DFT results

Calculations on In$_3$As$_2$Sb (P3m1) (uniaxial strain ε = -0.75% along [11-20]) with DFT-PBEsol yield a lattice constant a of 4.415 Å, a lattice constant c of 10.82 Å, a density of 5.631 g/cm³, a mean distance to the nearest neighbour of 2.662 Å, a shortest distance from Sb to its first shell of neighbours of 2.758 Å and a longest distance from Sb to its first shell of neighbours of 2.819 Å.
Calculations on HfSi$_4$C$_5$ (P3m1) with DFT (LDA) yield a mean electron effective mass of 0.85 electron masses.
With HSEsol, we obtain for an isolated sheet of ordered AsSeBr$_{0.25}$Cl$_{0.25}$I$_{0.5}$ (+2.25% uniaxial strain along the shortest lattice vector, other dimensions fixed) an ionization potential of 5.94 eV.
Calculations on PtAgCu$_4$ (Pm) (+1% equibiaxial strain in (001)) with DFT-PBEsol yield a longest distance from Pt to its first shell of neighbours of 2.834 Å and a strain normal to the (001) plane of -0.774 %.
With DFT-PBEsol, we obtain for MnCoSn2 (Fm-3m) (-0.8% biaxial strain in the (111) plane) (remark: not the ground state) a volume of 16.0 Å³ per atom.
Calculations on CdB$_2$ZrO$_6$ (R-3) (+2% (0001) biaxial strain, out-of-plane dimension fixed) with MACE-MPA-0 (machine-learned potential) yield an energy relative to the unstrained cell of 9.413 meV/atom and a mean in-plane stress, positive in tension of 6.305 GPa.
Experiment gives RbLaS2 (R-3m) a volume of 30.54 Å³/atom (293 K, diffraction). Calculations on RbLaS2 (R-3m, no. 166) with PBE+D3(BJ) yield a volume of 30.1 Å³ per atom.
With HSE06@PBE, we obtain for HfGe$_2$Si$_3$N$_8$ (Cm) (uniaxial strain ε = +2.4% along [001]) a calculated smallest direct gap of 2.695 eV.
In experiments on K (Im-3m), the plasma energy is 3.9 eV. With DFT-PBE, we obtain for face-centered cubic K a density of states within about 0.2 eV of the Fermi level of 0.776 states/eV per atom, a mean Fermi velocity of 8.015 10⁵ m/s, a Drude plasma energy (mean over directions) of 4.164 eV and a resistivity times mean free path, ρλ (mean over directions) of 22.37 10⁻¹⁶ Ω m².
With DFT (LDA), we obtain for SnGeSi$_4$ (P3m1) (+1.5% [1-100] uniaxial strain, lateral dimensions fixed) an energy relative to the unstrained cell of 2.415 meV/atom and a uniaxial stress, positive in tension of 2.326 GPa.
With DFT-PBEsol, we obtain for ScPb$_2$NbO$_6$ (Amm2) a transverse speed of sound in a polycrystal of 2.503 km/s and an elastic Debye temperature of 347.9 K.
Calculations on Sc$_2$CS (P3m1) with PET-OMAD-S (machine-learned potential) yield a shear modulus (Hill average) of 16.60 GPa, a Young's modulus (Hill average) of 46.60 GPa, an elastic constant C11 of 102.4 GPa, an elastic constant C12 of 69.14 GPa, an elastic constant C13 of 66.18 GPa and an elastic constant C33 of 121.7 GPa.
With DFT-PBE, we obtain for an isolated sheet of Mo$_3$S$_5$Te (both in-plane lattice constants changed by +1%) (remark: doubtful) an electron affinity of 3.87 eV.
Calculations on ordered Sn$_{0.5}$Si$_{0.5}$C (P6$_3$mc) (-1.6% equibiaxial strain in (0001)) with GW (G0W0 from PBE) yield a calculated smallest direct gap of 2.791 eV.
With DFT-PBE, we obtain for In$_2$Al$_5$As$_5$Sb$_2$ (R3m) (+1% equibiaxial strain in (0001)) (remark: doubtful: the gap is so narrow that the bands may be inverted) a mean electron effective mass of 0.04 electron masses.
With rev-vdW-DF2, we obtain for CdGeSb2Te5 (P3m1) (+1% biaxial strain in the (0001) plane) a strain normal to the (0001) plane of -1.117 %.